{"formula": "HfZrN2", "sg": "P3m1", "xc": "DFT-PBEsol", "N(E) within ~0.4 eV of EF [states/eV per atom]": 0.318, "ΔE relative to the P-3m1 configuration [meV per atom]": -4.134}
{"formula": "W2O3Se3", "sg": "Cmm2", "case": "at 2 GPa", "xc": "PBE+D3(BJ)", "remark": "doubtful", "minimum first-shell distance around O [Å]": 1.714}
{"formula": "VReS4", "case": "2D form", "xc": "PET-OMat-S (machine-learned potential)", "ΔHf [eV per atom]": -0.78}
{"formula": "rocksalt AgCl", "case": "ε_[001] = +1.6%, uniaxial", "xc": "DFT-PBE", "atomic volume [Å^3/atom]": 22.1, "measured": "unstrained AgCl (Fm-3m): volume = 21.33 Å³/atom (diffraction)"}